[PET-OMat-S (machine-learned potential)] NiWO4 in P2/c: cell volume per atom = 11.2 Å^3/atom; vs measured: volume 10.65 Å³/atom (diffraction)
[DFT-LDA] PbSnS2 in R-3m: cell volume per atom = 23.8 Å^3/atom
[PBE+U] Sr2MnGa2O6 in Cmce: cell volume per atom = 16.2 Å^3/atom
[DFT (PBE)] L10 FePd: cell volume per atom = 14.0 Å^3/atom
[CHGNet 0.3.0 (machine-learned potential)] Na2CrFeF6 in C2/m: cell volume per atom = 12.4 Å^3/atom
[MACE-MPA-0 (machine-learned potential)] FeNiTe2 in P-3m1, -3% biaxial strain in the (10-10) plane: cell volume per atom = 18.0 Å^3/atom
[PBE+D3(BJ)] Al3In3N4P2 in Amm2: cell volume per atom = 16.1 Å^3/atom
[DFT (PBE)] TaNb4P5 in P-6m2, +2% biaxial strain in the (0001) plane: cell volume per atom = 16.4 Å^3/atom